Calculated properties

formula	symmetry	case	theory	average volume per atom [Å³/atom]	measured
monoclinic Be8Sn8BiAs12P3	#5	-	r²SCANh	22.1	-
monoclinic Na2Zn2Se3	#15	-	r²SCAN+rVV10	22.8	-
Zn8AlSi7Sb16	I-4	-	HSEsol	26.9	-
tetragonal ScNiBN	#129	-	DFT-r2SCAN	10.0	-
tetragonal LuBi2O4I	#123	-	DFT-r2SCAN	18.2	volume 17.89 Å³/atom (diffraction)
Sc2Rh3Ga	P-3m1	-	DFT-r2SCAN	15.4	-
Ca2CdO3	Cmcm	-	DFT-HSE06	16.0	-
Zn2GeTe4	I-4	-	r²SCAN+rVV10	29.6	-
Y-124 (Ba2YCu4O8)	-	-	DFT-r2SCAN	13.4	volume 13.42 Å³/atom (11 K, diffraction)
hexagonal Cs2Te2	#194	-	r²SCAN+rVV10	50.0	-
orthorhombic ZrS5	#63	-	rev-vdW-DF2	22.2	-
trigonal ScCrTeO6	#163	-	DFT-r2SCAN	11.2	-
Ni3Pt2	Cmmm	-	DFT-r2SCAN	12.6	-
orthorhombic Ba2YGaTe5	#36	-	DFT-r2SCAN	36.3	volume 34.73 Å³/atom (153 K, diffraction)
monoclinic Sc4SbTe4	#12	-	DFT-r2SCAN	28.0	-
rhombohedral Sc7In8NbF48	#148	-	PBE0	16.9	-
orthorhombic PdCu5Ga2	#55	-	DFT-r2SCAN	12.6	-
ThNb2N4	Cmcm	-	DFT-r2SCAN	12.4	-
Mg16In7AlP8N32	Cm	-	r²SCANh	11.7	-
orthorhombic Mg2Pd5Te	#55	-	DFT-r2SCAN	16.2	-
ErCoSi	Pnma	-	DFT-r2SCAN	16.2	-
tetragonal YIn	#123	nonmagnetic calculation	DFT-r2SCAN	26.4	YIn (Pm-3m): volume 27.65 Å³/atom (diffraction)
tetragonal SnMoO4	#109	-	DFT-r2SCAN	11.8	-
triclinic Sr15Ni16TaO48	#1	-	r²SCAN+U	12.2	-
monoclinic Mg3Au6In	#11	-	DFT-PBEsol	17.6	-
TiGeSb	P4/nmm	-	DFT-r2SCAN	18.8	volume 18.76 Å³/atom (295 K, diffraction)
tetragonal BaAgTe2	#129	-	DFT-r2SCAN	32.0	-
orthorhombic GaB31N32	#44	-	HSE06+D3	9.0	-
tetragonal Cd5In2Te8	#119	-	r²SCAN+rVV10	34.9	-
orthorhombic Li2CdCl4	#74	-	DFT-r2SCAN	21.5	-
SrCuO2	Cmcm	-	r²SCAN+U	14.3	-
tetragonal CaCu4Si3	#123	-	DFT-r2SCAN	15.1	-